Calculated properties

* Sn2ZnO3 [P4/nmm], at 2 GPa: r2SCAN+rVV10 calculated band gap 0.00 eV
* alpha-molybdenum disilicide, +1.2% axial strain in the [001] direction: PET-MAD-S 1.6 (machine-learned potential) volume 13.4 Å³/atom [experiment: unstrained MoSi2 (I4/mmm): volume = 13.42 Å³/atom (diffraction)]
* zinc blende mercury oxide: revPBE volume 18.7 Å³/atom [experiment: HgO (Imm2): volume = 16.13 Å³/atom (diffraction)]
* Ir-Pt compound Ir7Pt [Cmmm]: vdW-DF-C09 electronic DOS in a window of about ±0.2 eV centered on the Fermi energy 0.992 states/eV per atom
* titanium boride (Ti2B) [Fd-3m]: DFT-PBEsol formation enthalpy -0.24 eV atom⁻¹
* Ta2CTe2, sheet: PBE+SOC calculated band gap 0.00 eV
* SiO2 [Pccn], +3% biaxial strain in the (100) plane: DFT-r2SCAN (remark: doubtful) strain energy per atom 15.59 meV per atom
* indium gallium oxide (InGaO3) [R3m]: vdW-DF-C09 (remark: doubtful: it includes the strain energy of another functional's geometry) formation enthalpy -1.42 eV atom⁻¹
* Ge3Si5C4 [Pm], -2.4% biaxial strain in the (100) plane: DFT-r2SCAN maximum distance from Si to its first-shell neighbors 2.480 Å, out-of-plane strain normal to (100) 2.087 %
* GeMgO6Sc2 [P4/mmm]: DFT-PBEsol formation enthalpy -2.34 eV atom⁻¹
* Cs2HfBr3I3 [R3m]: SevenNet-l3i5 (machine-learned potential) formation enthalpy -1.59 eV atom⁻¹
* CdSnAs2 [R-3m]: DFT-PBEsol v_L (polycrystal) 3.947 km/s, shear sound speed (polycrystalline) 1.982 km/s, Debye temperature from elastic constants 235.0 K [experiment: CdSnAs2 (I-42d): transverse speed of sound = 2.06 km/s, Debye temperature = 223 K (from elastic constants)]